Task: estimate the PET-MAD-S 1.6 (machine-learned potential) result for trigonal GaInScN3 [P3m1, #156].
Answer: shear modulus (Hill average) 103.0 GPa, Young's modulus (Hill average) 266.7 GPa, elastic constant C11 389.0 GPa, elastic constant C12 157.6 GPa, elastic constant C13 106.7 GPa and elastic constant C33 425.8 GPa

Q: What does PBEsol give for AgAlTe2 [I-42d]?
A: The formation energy is -0.3 eV/atom.

Task: estimate the PBEsol result for wurtzite ZnSe.
Answer: lowest optical phonon at the zone centre (negative if imaginary) 54.66 cm⁻¹, mean lattice thermal conductivity at 300 K 16.64 W/(m K), lattice thermal conductivity across the c axis at 300 K 16.49 W/(m K), lattice thermal conductivity along the c axis at 300 K 16.95 W/(m K) and mean lattice thermal conductivity at 300 K with a single isotope of each element 17.39 W/(m K)
In the lab, ZnSe (F-43m) shows a thermal conductivity of 19 W/(m K) (300 K), a thermal conductivity of 18 W/(m K) (300 K, CVD material) and a thermal conductivity of 0.19 W/(cm K) (298 K).

Task: estimate the AM05+SOC result for rutile SnO2 [P4_2/mnm, #136] ((001)-plane biaxial strain: -1%).
Answer: computed band gap 1.0 eV
Measurements on unstrained SnO2 (rutile, P42/mnm) find a band gap of 3.8 eV (powder, UV-vis-NIR diffuse reflectance).

Task: estimate the PBEsol result for beta-BiKS2.
Answer: volume 27 Å³/atom
As measured, it has a volume of 27.18 Å³/atom (293 K, diffraction).

Task: estimate the GW (G₀W₀@PBE) result for antifluorite Li2Se.
Answer: computed smallest direct gap 5.091 eV

Q: What does PBEsol give for moissanite-6H (SiC)?
A: The longitudinal speed of sound in a polycrystal is 12.09 km/s, the transverse speed of sound in a polycrystal is 7.615 km/s and the elastic Debye temperature is 1145 K.
Measurements on it find a longitudinal speed of sound of 13260 m/s (6H, 300 K) and a Debye temperature of 1200 K (6H, 300 K). Measurements on SiC (phase not stated) find a transverse speed of sound of 7.3 km/s.

Task: estimate the r²SCAN result for cubic RuVSi [F-43m, #216].
Answer: elastic constant C44 37.93 GPa, Drude plasma energy (mean over directions) 4.326 eV, resistivity times mean free path, ρλ (mean over directions) 7.599 10⁻¹⁶ Ω m², Poisson's ratio (Hill average) 0.420, longitudinal speed of sound in a polycrystal 6.080 km/s and transverse speed of sound in a polycrystal 2.253 km/s

Q: What does r²SCAN give for L12 Rh3Ti?
A: The density of states within about 0.2 eV of the Fermi level is 0.817 states/eV per atom, the mean Fermi velocity is 4.423 10⁵ m/s, the Drude plasma energy (mean over directions) is 6.166 eV and the resistivity times mean free path, ρλ (mean over directions) is 7.194 10⁻¹⁶ Ω m².

Q: What does PBEsol give for ScInN2 [P-4m2] (+1% biaxial strain in the (001) plane)?
A: The volume is 15 Å³/atom.

Q: What does PBEsol give for trigonal AlInAsSb [P3m1, #156]?
A: The elastic constant C44 is 20.99 GPa, the Poisson's ratio (Hill average) is 0.291, the Vickers hardness (empirical estimate) is 3.979 GPa, the longitudinal speed of sound in a polycrystal is 4.273 km/s, the transverse speed of sound in a polycrystal is 2.319 km/s and the elastic Debye temperature is 251.7 K.

Task: estimate the HSE06@PBE result for rhombohedral KAsF6 [R-3m, #166].
Answer: computed smallest direct gap 7.451 eV